Formula	Space group	System	Functional	Result	experiment
rock-salt NaBr	Fm-3m	at 8 GPa	DFT-PBE	low-frequency dielectric constant 5	NaBr (Fm-3m) at ambient pressure: static permittivity 6.44 (298 K, at 1.6 kHz)
Pr2Mn17C2	C2/m	-	DFT-PBE	cell length a 9.626 Å; b-axis length 8.740 Å; c lattice constant 6.472 Å; conventional-cell β 98.30 degrees	-
ordered Sn0.5Si0.5O2	C2221	-	DFT-HSE06	computed VBM–CBM gap 4.7 eV	-
Cr3Te4	C2/m	spins ferromagnetic	DFT-PBEsol	cell length a 13.69 Å; b-axis length 3.921 Å; c lattice constant 6.836 Å; density 6.860 g/cm3; average nearest-neighbor distance 2.697 Å; conventional-cell β 118.4 degrees	Cr3Te4 (monoclinic, C2/m): a = 14.02, b = 3.94, c = 6.87 Å (powder XRD, on the paper's own axes)